Task: estimate the HSE06 result for Na2AuCoO4 (Cm) (+0.75% biaxial strain in the (100) plane).
Answer: lattice parameter along the a axis 5.636 Å, unit-cell parameter b 3.702 Å, c-axis lattice parameter 11.16 Å, volumetric mass density 5.221 g cm⁻³, average distance from each atom to its closest neighbor 1.981 Å and shortest Na–X distance (X in the first shell) 2.330 Å

Task: estimate the r2SCAN result for orthorhombic CoPSe (#31).
Answer: lattice parameter along the a axis 3.478 Å, unit-cell parameter b 4.605 Å, c-axis lattice parameter 5.568 Å, volumetric mass density 6.289 g cm⁻³ and average distance from each atom to its closest neighbor 2.270 Å
In the lab, CoPSe (pyrite type, high-pressure modification, Pa-3) shows a density of 6.29 g/cm³ (298 K, X-ray density).

Task: estimate the HSE06 result for monoclinic SnSe2O6 (#14) (-1.2% (100) biaxial strain).
Answer: lattice parameter along the a axis 4.847 Å, unit-cell parameter b 8.476 Å, c-axis lattice parameter 7.102 Å, volumetric mass density 4.547 g cm⁻³, average distance from each atom to its closest neighbor 1.731 Å and shortest O–X distance (X in the first shell) 1.685 Å
Experiment gives SnSe2O6 (P21/c) a = 4.784, b = 8.529, c = 6.943 Å (single crystal, single-crystal X-ray diffraction, on the paper's own axes). Experiment gives unstrained SnSe2O6 (β, monoclinic, P21/c) a density of 4.68 g/cm³ (single crystal, calculated from X-ray cell).

Task: estimate the r2SCAN result for TlInS (Cmcm) (-1.6% biaxial strain in the (001) plane).
Answer: lattice parameter along the a axis 3.899 Å, unit-cell parameter b 13.69 Å, c-axis lattice parameter 6.212 Å, volumetric mass density 7.037 g cm⁻³, average distance from each atom to its closest neighbor 2.748 Å and shortest S–X distance (X in the first shell) 2.584 Å

Q: What does r2SCAN give for tetragonal ordered In0.75Ga0.25As (#115) (-0.75% (110) biaxial strain)?
A: The lattice parameter along the a axis is 4.238 Å, the c-axis lattice parameter is 11.94 Å, the volumetric mass density is 5.530 g cm⁻³, the average distance from each atom to its closest neighbor is 2.576 Å, the shortest As–X distance (X in the first shell) is 2.499 Å and the maximum first-shell As–neighbour separation r_max is 2.628 Å.

Task: estimate the r2SCAN result for orthorhombic Ta2AlCo5 (#21) (uniaxially strained by +2.4% along [100]).
Answer: lattice parameter along the a axis 5.276 Å, unit-cell parameter b 7.419 Å, c-axis lattice parameter 5.223 Å, volumetric mass density 11.11 g cm⁻³, average distance from each atom to its closest neighbor 2.525 Å and shortest Al–X distance (X in the first shell) 2.537 Å

Q: What does PBEsol give for monoclinic Ta5Zr (#10)?
A: The lattice parameter along the a axis is 4.710 Å, the unit-cell parameter b is 3.298 Å, the c-axis lattice parameter is 7.427 Å, the volumetric mass density is 15.08 g cm⁻³, the average distance from each atom to its closest neighbor is 2.821 Å and the mean interatomic distance between zirconium and its 8 nearest neighbouring atoms is 2.918 Å.

Q: What does r2SCAN give for BaSrScSbO6 (Cm)?
A: The lattice parameter along the a axis is 9.968 Å, the unit-cell parameter b is 5.758 Å, the c-axis lattice parameter is 5.765 Å, the volumetric mass density is 5.998 g cm⁻³, the average distance from each atom to its closest neighbor is 2.144 Å and the lattice angle β of the conventional cell is 125.3 °.

Task: estimate the PBEsol result for orthorhombic Sc2AlN3 (#71).
Answer: lattice parameter along the a axis 3.061 Å, unit-cell parameter b 4.419 Å, c-axis lattice parameter 9.157 Å, volumetric mass density 4.261 g cm⁻³ and average distance from each atom to its closest neighbor 2.126 Å

Task: estimate the r2SCAN result for monoclinic SrZn2F6 (#12) (-1.2% (001) biaxial strain).
Answer: lattice parameter along the a axis 10.06 Å, unit-cell parameter b 3.962 Å, c-axis lattice parameter 7.405 Å, volumetric mass density 4.240 g cm⁻³, average distance from each atom to its closest neighbor 2.037 Å and shortest Zn–X distance (X in the first shell) 1.969 Å

Task: estimate the r2SCAN result for Sc2Te (I4/mmm).
Answer: lattice parameter along the a axis 4.110 Å, c-axis lattice parameter 16.09 Å, volumetric mass density 5.316 g cm⁻³, average distance from each atom to its closest neighbor 2.926 Å, shortest Sc–X distance (X in the first shell) 2.906 Å and maximum first-shell Sc–neighbour separation r_max 3.023 Å

Task: estimate the r2SCAN result for orthorhombic ordered Mg0.8Zn0.2O (#71) (-1% (010) biaxial strain).
Answer: lattice parameter along the a axis 2.950 Å, unit-cell parameter b 4.241 Å, c-axis lattice parameter 14.75 Å, volumetric mass density 4.367 g cm⁻³, average distance from each atom to its closest neighbor 2.079 Å and shortest O–X distance (X in the first shell) 2.065 Å